DFT results

Mg3Al3Si2TaO14 (P321) by MACE-MPA-0 (machine-learned potential) → volume per atom 11.0 A^3/atom
TiSnSSe3 (Cm), +2% biaxial strain in the (100) plane by r2SCAN+D3(BJ) → volume per atom 24.1 A^3/atom
V3RuNi3Si5 (R3m) by MACE-MPA-0 (machine-learned potential) → volume per atom 14.2 A^3/atom
TiMo15 (Pm-3m) by r2SCAN → volume per atom 15.6 A^3/atom
Pd3Al (Pm-3m) by PET-MAD-S 1.6 (machine-learned potential) → volume per atom 14.6 A^3/atom
Zr3S (P6_322) by PBEsol → volume per atom 21.1 A^3/atom
MgNb5O12 (C2) by r2SCAN → volume per atom 15.8 A^3/atom
Bi2S3 (Pccn), (001) in-plane biaxial strain of +0.8% by r2SCAN → volume per atom 29.7 A^3/atom [measured: unstrained Bi2S3 (Pnma): volume 25.11 Å³/atom (diffraction)]